Simulation summary

| formula | space group | case | measured | method | theoretical band gap [eV] |
|---|---|---|---|---|---|
| ThTe3 | P2_1/m | two-dimensional structure, 2 ML | - | HSE | 1.26 |
| ordered NiP0.5As0.5 (010) | C2/m | 3.5 Å thin film | - | GGA-PBEsol | 0.00 |
| TiMo3C3N | P3m1 | - | - | r²SCAN | 0.00 |
| PtS2 | P-3m1 | two-dimensional structure, 3 ML | PtS2 (1T layered, P-3m1): band gap 1.03 eV (few layers, film, 3.8 nm, 77 K, STS) | GGA-PBEsol | 0.53 |
| ordered Sn0.5Ge0.25Si0.25 | R3m | - | - | HSE | 0.53 |
| ordered Ga0.5Al0.5N | P3m1 | - | - | HSE06@PBE | 3.99 |
| rock-salt RbBr (001) | - | 10.2 Å thin film | bulk RbBr (rocksalt, Fm-3m): band gap 7.4 eV | LDA (VWN) | 4.09 |
| BiSbSTe2 | Cm | - | - | GGA-PBEsol | 0.25 |
| ordered GaP0.5Sb0.5 (100) | Pmn2_1 | 8.3 Å thin film | - | PBE+D3 | 1.27 |
| CoNb3S6 | P6_322 | - | band gap 0 eV (metallic, no gap) | GGA-PBEsol | 0.00 |
| YInTeSe (11-20) | R3m | 4.2 Å thin film | - | HSE | 2.33 |
| Au3In | Pmmn | (100) surface, 7.1 Å film | - | LDA | 0.00 |